Within SevenNet-l3i5 (machine-learned potential), Ti incorporated on the Cr sublattice in Au2Pd3Cr (space group No. 10) (1-in-4 replacement) is found to have an energy of substitution of -2.19 eV. Within DFT-r2SCAN, Pb5CdS6 (space group No. 12) is found to have a polycrystalline transverse sound velocity of 1.952 km s⁻¹ and a Debye temperature (elastic) of 219.8 K. La2OSe2 (100) (space group No. 36) (slab thickness = 8.3 Å) was studied in DFT-r2SCAN, where its ionisation energy equals 4.68 eV. AgPtY (010) (space group No. 63) (slab thickness = 9.5 Å) was studied in BEEF-vdW, where its WF equals 2.92 eV. NaKTeBr6 (11-20) (space group No. 149) (slab thickness = 3.7 Å) was studied in DFT-r2SCAN, where its E_surf equals 0.26 J/m^2. A (010)-cut slab of VCa2O4 (~14 Å thick, indexed on the ordered crystal's axes) was studied in BEEF-vdW, where its ionisation energy equals 2.85 eV. Cd substituting for Ca in SrCa3Rh (space group R-3m) (1 in 21) was studied in rev-vdW-DF2, where its near-Fermi-level density of states (DOS, window half-width ≈ 0.4 eV) equals 0.729 states/eV per atom. Within rev-vdW-DF2, ordered GaSe0.375S0.625 (space group No. 8) is found to have a harmonic average of the effective mass of holes over crystal directions of 0.308 m₀ and an enthalpy of mixing ΔH_mix from the P-6m2 end members GaSe and GaS of 6.287 meV/atom. In the lab, ZnTe (F-43m) shows a surface energy of 0.56 J/m² ((110) face, fracture energy, fracture experiments). ZnTe (100) (space group No. 136) (slab thickness = 7.4 Å) was studied in DFT (LDA) (remark: doubtful: it includes the strain energy of another functional's geometry), where its E_surf equals 0.17 J/m^2. Within DFT-r2SCAN, Cs incorporated on the Ba sublattice in Ruddlesden-Popper ZrBa2O4 (1-in-10 replacement) is found to have an energy of substitution of 4.79 eV. Within DFT-PBEsol, Ga2ScF9 (space group No. 164) (remark: doubtful: two programs disagree under PBEsol) is found to have a K0 of 111 GPa. Within GW (G0W0 from r²SCAN), Li4SeO5 (space group No. 15) is found to have a theoretical widest band gap in the vicinity of the Fermi level of 5.962 eV and a theoretical occupied-unoccupied gap of 5.962 eV. Measurements on Ta (P-421m) find a volume of 18.41 Å³/atom (diffraction). Within EAM (force field), Ta (space group Pm-3n) is found to have an atomic volume of 18.5 Å^3/atom. Within DFT-PBEsol, Na incorporated on the Mg sublattice in ordered Mg0.4Cd0.6Se0.4Te0.6 (space group No. 119) (1-in-6 replacement) (remark: doubtful) is found to have a net μ_spin per cell of 0.120 μB and a largest local magnetic moment (spin contribution) of 0.026 μB. AuRb4I2Cl (space group No. 10) was studied in DFT-HSE06, where its lattice parameter along the a axis equals 8.792 angstrom, its lattice parameter b equals 5.060 angstrom and its lattice parameter c equals 8.794 angstrom. Within PET-OMAD-S (machine-learned potential), a neutral Sr vacancy (next to 2 Pd and 4 Zn) in Zn3PdSr4 (space group No. 25) (vs. pure elements, 32 atoms/cell) is found to have a formation energy E_f of 1.72 eV.